Calculated properties

With SCAN+rVV10, we obtain for Nb6CN5 (space group P-31m) a density of states within about 0.4 eV of the Fermi level of 0.281 states/eV per atom.

Calculations on Ni2LaMgSi2 (space group P-3m1) with DFT-PBEsol yield a lowest optical phonon at the zone centre (negative if imaginary) of 81.26 cm⁻¹, a resistivity from phonons at 300 K (in the basal plane) of 33.10 μΩ cm, a resistivity from phonons at 300 K (along c) of 70.73 μΩ cm, an electron-phonon coupling constant λ of 0.782 and an electrons' mean free path at 300 K of 3.634 nm.

Calculations on CuPt-ordered Ga0.5Al0.5As ((0001)-plane biaxial strain: -0.75%) with HSE12s yield a computed band gap of 1.9 eV.

Calculations on Bi3SbS3Te3 (space group Pm) (uniaxial strain ∥ [010]: -2.4%) with r2SCAN+D3(BJ) yield a longest distance from Sb to its first shell of neighbours of 2.971 Å and a mean transverse strain of 0.761 %.

Calculations on Si7C (space group P-4m2) (at 5 gigapascals) with GFN1-xTB (tight binding) yield a volume of 18 Å³/atom.

With BLYP, we obtain for Pt2PbSrBa2O6 (space group Cm) (remark: doubtful: it includes the strain energy of another functional's geometry) an energy of mixing from BaSrPtO3 and BaPbPtO3 in the C2/m structure of -1.759 meV/atom.

Calculations on SnBaF6 (space group R-3m) (uniaxial strain ∥ [11-20]: +2%) with PBEsol+D3 yield a volume of 15 Å³/atom.

Calculations on Ba4Hf3O10 (space group I4/mmm) (at 4 GPa) with DFT-PBEsol yield a static dielectric constant of 34.

With DFT-r2SCAN, we obtain for Al4Lu3Y (space group Im-3m) a volume of 22 Å³/atom.

Calculations on ordered CsK0.5Rb0.5Te (space group P-4m2) with PBEsol+D3(BJ) yield a volume of 49 Å³/atom.

With DFT-r2SCAN, we obtain for In3GaTeS3 (space group Pm) (+1% biaxial strain in the (001) plane) a volume of 27 Å³/atom.

With r2SCAN+D3(BJ), we obtain for Al2MgSe4 (space group I-42m) ((001)-plane biaxial strain: -1.5%) a volume of 24 Å³/atom.

Calculations on SnNi (space group P6_3/mmc) (same cell size and shape as IrSn) with BEEF-vdW yield a computed band gap of 0.0 eV.

With DFT-PBEsol, we obtain for Au3PtCa2 (space group R-3m) (same cell size and shape as Ca2PtNi3) a phonon-limited resistivity at 300 K of 15 μΩ cm.

With HSE06+D3, we obtain for C3FN (space group P2_1/m) a lowest optical phonon at the zone centre (negative if imaginary) of 44.12 cm⁻¹.

Calculations on PbZrO3 (space group P21/m) (at 16 GPa) with DFT-r2SCAN (remark: without LO-TO splitting) yield a highest zone-center phonon frequency of 703 cm-1.

With DFT-PBEsol, we obtain for SrGeS2 (space group R-3m) a mean electron effective mass of 0.27 m_e.

With DFT-PBEsol, we obtain for Hf4TaW3Si4 (space group I-42m) (-1.5% biaxial strain in the (001) plane) a lowest optical phonon at the zone centre (negative if imaginary) of -34.85 cm⁻¹.

Calculations on Zr2PtS6 (space group P-3m1) (+3% uniaxial strain along [1-100]) with DFT (LDA) yield an energy relative to the unstrained cell of 8.118 meV/atom and a uniaxial stress, positive in tension of 4.412 GPa.

With DFT-PBEsol, we obtain for Cd2BeO3 (space group Imm2) ((001)-plane biaxial strain: -1.6%) a computed smallest direct gap of 0.433 eV.

Calculations on C2F6S (space group P2_1/m) (at 4 gigapascals) with DD-r2SCANH yield a computed smallest direct gap of 9.677 eV.

Calculations on 3R-MoSe2 (uniaxial strain ∥ [11-20]: -3%) with HSE06+D3 yield a lattice constant a of 3.257 Å, a lattice constant c of 19.75 Å, a density of 7.102 g/cm³, a mean distance to the nearest neighbour of 2.490 Å, a shortest distance from Se to its first shell of neighbours of 2.490 Å and a longest distance from Se to its first shell of neighbours of 2.515 Å. Measurements on unstrained MoSe2 (3-layer polytype, R3m) find a = 3.292, c = 19.392 Å (powder). Measurements on unstrained MoSe2 (hexagonal, P63/mmc) find a density of 6.9 g/cm³ (298 K).

Calculations on AuRbF6 (space group R-3m) (same cell size and shape as CsAuF6) with DFT-HSE06 yield a lowest optical phonon at the zone centre (negative if imaginary) of 15.26 cm⁻¹.

With DFT-r2SCAN, we obtain for Sr2Ga2Al2TeS7 (space group Cm) (+1.2% uniaxial strain along [100]) an energy relative to the unstrained cell of 0.534 meV/atom and a uniaxial stress, positive in tension of 0.565 GPa.

Calculations on K2Fr2OI2 (space group I4/mmm) with PET-MAD-S 1.6 (machine-learned potential) yield a volume of 43 Å³/atom.

With PBEsol+SOC, we obtain for WNbSeTe3 (space group P3m1) a density of states within about 0.2 eV of the Fermi level of 0.591 states/eV per atom.

With DFT-r2SCAN, we obtain for LiRuAs2O6 (space group R3) (remark: not the ground state; doubtful; without LO-TO splitting) a highest zone-center phonon frequency of 773 cm-1.

Calculations on LiKTe (space group P-6m2) with TASK yield a hole mass (harmonic mean over directions) of 0.848 m_e.

Calculations on kesterite SnZnCu2S4 ((001)-plane biaxial strain: +3.6%) with DFT-r2SCAN yield an energy relative to the unstrained cell of 12.92 meV/atom and a mean in-plane stress, positive in tension of 2.812 GPa.

Calculations on Co2CaB2O (space group I4/mmm) with WC yield a density of states within about 0.4 eV of the Fermi level of 0.238 states/eV per atom.

Calculations on CuZr2Hf (space group P4/mmm) ((001)-plane biaxial strain: +1.6%) with rMS-RPBEl yield a volume of 20 Å³/atom.

Calculations on Pb2Cs2STe2 (space group C2/m) with MACE-MPA-0 (machine-learned potential) (remark: doubtful: it relaxed to a cell whose proportions differ from the given one's by over 8%) yield a bulk modulus of 13 GPa.